Calculated properties

With r²SCAN, we obtain for Pd3AlGa2O6 (palladium aluminum gallium oxide) (C2/m, #12) an average volume per atom of 11.0 Å³ per atom. Calculations on zirconium(IV) oxide (P42/nmc, #137) (under uniaxial strain of +2% in the [001] direction) with PBEsol (remark: without LO-TO splitting) yield a highest-frequency Γ mode without LO–TO splitting of 637 cm-1. When unstrained ZrO2 (tetragonal, P42/nmc) is measured, the highest zone-centre phonon is 648 cm⁻¹ (powder, Raman spectroscopy).